Simulation summary

KSn4P3O12 in R3c
functional: HSE06
calculated VBM–CBM gap: 4.81 eV

RbKH2In2B2P4O18 in P1
functional: RPBE
calculated VBM–CBM gap: 4.22 eV

SnSSe in C2/m, sheet, 3 layers
functional: PBE+D3
calculated VBM–CBM gap: 0.80 eV
expt.: SnSSe (alloy, P-3m1): band gap = 1.59 eV (nanostructure, diffuse reflectance)

PbGeC2 in P3m1
functional: HSE06@PBE
calculated VBM–CBM gap: 0.78 eV

Si3H in P-3m1, freestanding sheet, 1 layer
functional: HSE06@PBE
calculated VBM–CBM gap: 1.51 eV

anti-CdCl2-type cesium monoxide(11-20) slab in R-3m, 8.3 Å film
functional: r2SCAN
calculated VBM–CBM gap: 1.03 eV
expt.: bulk Cs2O (R-3m): band gap = 2.0 eV (approximate)

In3Sb3Se4S2Te3, freestanding sheet
functional: LDA
calculated VBM–CBM gap: 0.63 eV

ordered Cd0.5Zn0.5Te(0 1 0) slab in Cm, 11.1 Å film
functional: HSE06@PBE
calculated VBM–CBM gap: 2.17 eV

B1 aluminum nitride(1 1 0) slab, 21.5 Å film
functional: PBE
calculated VBM–CBM gap: 1.26 eV
expt.: bulk AlN (2H, P63mc): band gap = 6.2 eV (300 K)

aluminum diboride in P6/mmm
functional: rev-vdW-DF2
calculated VBM–CBM gap: 0.00 eV

BiSbSeTe2 in Pm
functional: HSE06@PBE
calculated VBM–CBM gap: 0.45 eV

SnGeS3Se in C2/m
functional: PBEsol
remark: doubtful: the gap is so narrow that the bands may be crossed or inverted
calculated VBM–CBM gap: 0.13 eV

HfGeZrTiO8 in P2
functional: PBE
calculated VBM–CBM gap: 3.04 eV

CsO3Cl(1 0 0) slab in Pmn21, 16.4 Å film
functional: PBE
calculated VBM–CBM gap: 5.22 eV

Cd3SSe2(1 0 0) slab in I-4m2, 4.3 Å film
functional: HSE06@PBE
calculated VBM–CBM gap: 2.73 eV

Na8Mg3InPb4 in P-6m2
functional: PBE
calculated VBM–CBM gap: 0.00 eV

Sn3SeTe2(11-20) slab in P-3m1, 8.7 Å film
functional: HSE06@PBE
calculated VBM–CBM gap: 0.81 eV

β-tungsten disilicide(0001) slab, 11.1 Å film
functional: HSE06
calculated VBM–CBM gap: 0.00 eV
expt.: WSi2 (hexagonal, P6222): band gap = 0.4 eV (film, resistivity vs temperature)

Sr4Ti2TaNbO12 in I4/mmm
functional: PBE
calculated VBM–CBM gap: 0.00 eV

ordered Zr0.5Hf0.5O2(0 1 0) slab in P21/m, 6.9 Å film
functional: HSE06@PBE
calculated VBM–CBM gap: 6.29 eV

AlGa3Te2SeS, freestanding sheet
functional: PBE0@PBE
calculated VBM–CBM gap: 2.81 eV

silicon
functional: LDA
calculated VBM–CBM gap: 0.45 eV
expt.: band gap = 1.11 eV (300 K)

LaPd2As2 in I4/mmm, (100) surface, 8.7 Å film
functional: r2SCAN
calculated VBM–CBM gap: 0.00 eV
expt.: bulk LaPd2As2 (ThCr2Si2 type, collapsed tetragonal, I4/mmm): band gap = 0 eV (a metal, no gap)

Tl6NbAsSe8 in P-43m
functional: HSEsol
calculated VBM–CBM gap: 1.52 eV

Ga2AlP2Sb, (11-20) slab, about 8 Å thick (on the ordered crystal's own axes)
functional: RPBE
calculated VBM–CBM gap: 0.95 eV

rock-salt YN in Fm-3m
functional: PBE
calculated VBM–CBM gap: 0.22 eV
expt.: band gap = 1.5 eV

Mn2ZnAl(1 1 0) slab in P4/mmm, 7.7 Å film
functional: revPBE
calculated VBM–CBM gap: 0.00 eV

GaBNSb in Pmn21
functional: PBEsol
calculated VBM–CBM gap: 0.00 eV

ScGe2SbSe5 in P3m1
functional: rev-vdW-DF2
calculated VBM–CBM gap: 0.58 eV

MgZnSc4S8 in F-43m
functional: r2SCAN
calculated VBM–CBM gap: 1.42 eV

MgHg2S2Se(11-20) slab in P3m1, 4.3 Å film
functional: PBE
calculated VBM–CBM gap: 2.15 eV

ZnAuGe2(1 0 0) slab in Pmn21, 4.0 Å film
functional: revPBE
calculated VBM–CBM gap: 0.00 eV